Calculations on LaIrGe (P63/mmc) with DFT (PBE) yield an energy of formation of -0.81 eV per atom.
Calculations on Ta3WC3 (P2/m) (no spin) with DFT (r2SCAN) yield an energy of formation of -0.56 eV per atom.
Calculations on Sr3CrRuO7 (I4mm) with DFT (r2SCAN) yield an energy of formation of -2.50 eV per atom.
Calculations on HgWO4 (C2/c, No. 15) with DFT (PBEsol) yield an energy of formation of -1.59 eV per atom. In the lab, HgWO4 (C2/c) shows a formation enthalpy of -937 kJ/mol (298 K).
Calculations on ThIrI (P4/nmm, No. 129) with DFT (r2SCAN) yield an energy of formation of -1.11 eV per atom.
Calculations on KScV3O5 (Pm, No. 6) with r2SCAN+U yield an energy of formation of -2.49 eV per atom.
With DFT (r2SCAN), we obtain for rock-salt ZnSe an energy of formation of -0.53 eV per atom. Measurements on ZnSe (F-43m) find a formation enthalpy of -159.1 kJ/mol (298 K).
Calculations on Li3Y3Al8 (Immm) with DFT (PBE) yield an energy of formation of -0.34 eV per atom.
Calculations on pyrite-type MnSe2 with r2SCAN+rVV10 yield an energy of formation of -0.64 eV per atom. When it is measured, the formation enthalpy is -180.5 kJ/mol (298 K).
With DFT (r2SCAN), we obtain for ErOsSi (Cmcm, No. 63) an energy of formation of -0.70 eV per atom.
Calculations on PaO (Fm-3m) (no spin) with DFT (r2SCAN) yield an energy of formation of -2.56 eV per atom.
With r2SCAN+rVV10, we obtain for BiTeCl (P-3m1, No. 164) an energy of formation of -0.71 eV per atom. Experiment gives BiTeCl (P63mc) a formation enthalpy of -0.5709 eV/atom (298 K, from decomposition vapour pressure data).
With DFT (r2SCAN), we obtain for Sc3OsBe3Si2 (P-62m) an energy of formation of -0.44 eV per atom.
With hybrid DFT (HSE06), we obtain for Li7O2N (R3m, No. 160) an energy of formation of -1.22 eV per atom.
With r2SCAN+rVV10, we obtain for K4HgP2 (R-3m, No. 166) an energy of formation of -0.48 eV per atom.
Calculations on TlSrI3 (Pnma, No. 62) with r2SCAN+rVV10 yield an energy of formation of -1.44 eV per atom.